Calculated properties

[r2SCAN+rVV10] Sr3Fe2O5Br2 (space group I4/mmm) (remark: not the ground state): density of states within about 0.4 eV of the Fermi level = 0.163 states/eV per atom, spin polarisation near the Fermi level = -52.83 %, largest spin moment on one atom = 3.610 μB; vs observed: ordered moment = 4.08 μB (for Fe, 4 K, neutron powder diffraction)
[GGA-PBE] tetragonal AlLaO3 (space group I4/mcm), lead incorporated on the aluminum sublattice, site fraction 1/8: net spin moment of the cell = 0.996 μB, largest spin moment on one atom = 0.285 μB